{"compound": "BiKO6Ti2", "space_group": "P4mm, No. 99", "method": "HSE06", "theoretical electronic band gap [eV]": 3.7, "experimental value": "K0.5Bi0.5TiO3 (alloy, P4mm): optical gap = 3.01 eV (ceramic, direct, UV-visible)"}
{"compound": "CuScSi", "space_group": "Pnma, No. 62", "method": "r2SCAN", "theoretical electronic band gap [eV]": 0.0}
{"compound": "CuGaMg2S4", "space_group": "I-4, No. 82", "method": "HSE06", "theoretical electronic band gap [eV]": 3.0}
{"compound": "Zn(IO3)2", "space_group": "P21", "method": "HSE06", "theoretical electronic band gap [eV]": 4.7, "experimental value": "band gap = 3.9 eV (powder, optical absorption edge)"}
{"compound": "Ag3Ba2Sb3Sr", "space_group": "P6322, No. 182", "method": "HSE06", "theoretical electronic band gap [eV]": 0.5}
{"compound": "Ge2O7Y2", "space_group": "C2/m, No. 12", "method": "PBE", "theoretical electronic band gap [eV]": 3.9}
{"compound": "Na(HF)2F·H2O", "space_group": "C2221", "method": "HSE06", "theoretical electronic band gap [eV]": 8.0}
{"compound": "CaCl6Cs2Sr", "space_group": "Fm-3m, No. 225", "method": "r2SCAN+rVV10", "theoretical electronic band gap [eV]": 5.9}
{"compound": "Lu3GaO6", "space_group": "Cmc21", "method": "r2SCAN", "theoretical electronic band gap [eV]": 4.0}
{"compound": "ordered Cs0.25Rb0.75Cl", "space_group": "P4/mmm, No. 123", "method": "evGW0", "theoretical electronic band gap [eV]": 8.7}
{"compound": "delafossite CuInO2", "method": "HSE06", "theoretical electronic band gap [eV]": 1.7}
{"compound": "NaBH4", "space_group": "R3", "method": "HSE06", "theoretical electronic band gap [eV]": 7.8}
{"compound": "epsilon-Bi2O3", "space_group": "Pccn, No. 56", "method": "r2SCAN", "theoretical electronic band gap [eV]": 2.7, "experimental value": "Bi2O3 (α, P21/c): band gap = 2.84 eV (powder)"}
{"compound": "Rb4S4Si", "space_group": "P-421c, No. 114", "method": "PBE", "theoretical electronic band gap [eV]": 2.6}
{"compound": "F6FeLiMg", "space_group": "R3, No. 146", "method": "r2SCAN+U", "theoretical electronic band gap [eV]": 4.1}
{"compound": "HfO2", "space_group": "I4/mmm, No. 139", "method": "HSE06", "theoretical electronic band gap [eV]": 6.1, "experimental value": "HfO2 (monoclinic, P21/c): band gap = 5.7 eV"}